Calculated properties

Formula, Space group, System, Method, Remark, Atomic volume [Å³/atom], experiment
CoIr9Ru2, P4/mmm, 1.5 GPa, r2SCAN meta-GGA, -, 13.9, -
CoMnNi2Pd2, P2/m, "ε_[010] = -1.5%, uniaxial", HISS, doubtful: the cell isn't fully relaxed, 13.8, -
PbU, Pm-3m, -, HSE03, -, 27.9, PbU (I41/amd): volume 27.57 Å³/atom (diffraction)
CoIrScSn, F-43m, -, PET-OMat-S (machine-learned potential), -, 16.2, -